First-principles data

Q: What does GW (G0W0 from PBE) give for ZrTiO₄ (space group C2) (-3% biaxial strain parallel to (001))?
A: The theoretical Eg^dir is 4.368 eV.
In experiments on unstrained ZrTiO4 (alloy, Pbcn), the band gap is 3.65 eV (diffuse reflectance at room temperature).

Task: estimate the DFT (r2SCAN) result for BeTe (space group P42/mnm) (at 1 GPa).
Answer: theoretical Eg^dir 2.539 eV
In experiments on BeTe (F-43m) at ambient pressure, the smallest direct gap is 4.2 eV.

Task: estimate the r2SCANh result for InSb (space group P4₂/mnm).
Answer: theoretical Eg^dir 0.495 eV
In experiments on InSb (zincblende, F-43m), the band gap is 0.18 eV (298 K).

Q: What does HSE12s give for 15R-ZnS?
A: The theoretical Eg^dir is 3.603 eV.
As measured, ZnS (F-43m) has a band gap of 3.7 eV (295 K, optical transmission).

Q: What does SOGGA11-X give for InGaAl₂N₄ (space group P-42m) (P = 10 GPa)?
A: The theoretical Eg^dir is 5.417 eV.

Task: estimate the DFT (r2SCAN) result for TlIO₃ (space group R3m).
Answer: theoretical Eg^dir 3.095 eV

Q: What does DD-PBE0 give for Bi₂In₂S₅O (space group P1) ((010) biaxial strain, ε∥ = -2.25%, ε⊥ = 0)?
A: The theoretical Eg^dir is 2.392 eV.

Task: estimate the hybrid DFT (HSE06) result for Li₂SrSiO₄ (space group I-42m).
Answer: theoretical Eg^dir 7.411 eV

Q: What does hybrid DFT (HSE06) give for Cu2MgIn2Se5 (space group Cm)?
A: The theoretical Eg^dir is 0.900 eV.

Q: What does hybrid DFT (HSE06) give for rutile HfO2 (space group P42/mnm) (+2% biaxial strain in the (001) plane, other dimensions held)?
A: The theoretical Eg^dir is 5.469 eV.
When unstrained HfO2 (monoclinic, P21/c) is measured, the smallest direct gap is 5.61 eV (powder, 300 K, diffuse reflectance).

Task: estimate the WC result for KAlSbH (space group R3m) (+2% biaxial strain in the (0001) plane).
Answer: theoretical Eg^dir 1.703 eV

Q: What does GW (G0W0 from HSE06) give for CsGaSe₂-mC16 (with the lattice vectors of CsAlSe₂)?
A: The theoretical Eg^dir is 4.447 eV.

Q: What does DFT (r2SCAN) give for MgGeN₂ (space group P3m1) (ε_[0001] = -2%, uniaxial)?
A: The theoretical Eg^dir is 0.611 eV.
When MgGeN2 (Pna21) is measured, the band gap is 4.28 eV (film, optical transmittance).

Task: estimate the rVV10 result for Sn₂Pb₂S₂TeSe (space group Pm) (ε_[100] = +2.4%, uniaxial).
Answer: theoretical Eg^dir 0.777 eV

Q: What does TASK give for Ba₂CaO₃ (space group C2/c)?
A: The theoretical Eg^dir is 5.151 eV.

Task: estimate the SCAN+rVV10 result for Pb5ZnSe2Te4 (space group P3m1).
Answer: theoretical Eg^dir 0.924 eV

Task: estimate the evGW0@r2SCAN result for Sr2AuP (space group R3m) (on the lattice of Ba2AuP).
Answer: theoretical Eg^dir 1.613 eV

Task: estimate the PBE0+SOC result for Ga₇Sb₅As₂ (space group R3m).
Answer: theoretical Eg^dir 0.525 eV

Q: What does DFT (PBEsol) give for MgHfN₂ (space group I4₁/amd)?
A: The theoretical Eg^dir is 0.784 eV.

Q: What does hybrid DFT (HSE06) give for Mg₆CdZnO₈ (space group P4/mmm)?
A: The theoretical Eg^dir is 5.040 eV.

Task: estimate the hybrid DFT (HSE06) result for BaO₂ (space group Cmcm).
Answer: theoretical Eg^dir 4.327 eV

Task: estimate the hybrid DFT (HSE06) result for Cd₄Hg₄S₇Se (space group P3m1).
Answer: theoretical Eg^dir 1.010 eV

Q: What does hybrid DFT (HSE06) give for Ba₂ZrTiO₆ (space group Fm-3m)?
A: The theoretical Eg^dir is 3.871 eV.

Task: estimate the hybrid DFT (HSE06) result for PbGe₂Si₅ (space group Pmm2).
Answer: theoretical Eg^dir 0.691 eV, hole effective mass (harmonic mean over directions) 0.150 m0, G_VRH 54.65 GPa, Young's modulus E in the Hill approximation 132.9 GPa, Voigt-Reuss-Hill Poisson ratio ν_VRH 0.216 and polycrystalline longitudinal sound velocity 5.796 km s⁻¹

Task: estimate the r2SCAN0+SOC result for Cd₄HgSeTe₄ (space group I-4) (uniaxially strained by +2.4% along [110], zero transverse strain).
Answer: theoretical Eg^dir 1.680 eV, strain energy Es 3.866 meV per atom and tension-positive uniaxial stress 1.531 GPa

Task: estimate the revM11 result for Mg5ZnO6 (space group P-3m1) (+1.5% biaxial strain in the (0001) plane).
Answer: theoretical Eg^dir 11.32 eV

Task: estimate the M08-SO result for NaK3TiS4 (space group P-43m).
Answer: theoretical Eg^dir 3.477 eV

Task: estimate the hybrid DFT (HSE06) result for In₄AlP₄As (space group I-4m2).
Answer: theoretical Eg^dir 1.490 eV and hole effective mass (harmonic mean over directions) 0.207 m0

Task: estimate the DFT (r2SCAN) result for BeO (space group Fm-3m).
Answer: theoretical Eg^dir 9.625 eV
When BeO (wurtzite, P63mc) is measured, the band gap is 10.6 eV.

Task: estimate the PBEsol+U result for Pb₂Zn₂S₃Te (space group P3m1) (remark: doubtful: the gap is so narrow that the bands may be crossed or inverted).
Answer: theoretical Eg^dir 0.844 eV

Task: estimate the PBEsol0 result for CsSnCl₃ (space group I4/mcm) (with the lattice vectors of CsSnBr₃).
Answer: theoretical Eg^dir 2.393 eV
Experimentally, unstrained CsSnCl3 (cubic perovskite, Pm-3m) has a band gap of 2.83 eV (powder, 300 K, UV-visible diffuse reflectance).

Task: estimate the DFT (PBEsol) result for trigonal silver fulminate (AgNCO) (space group R-3).
Answer: theoretical Eg^dir 2.885 eV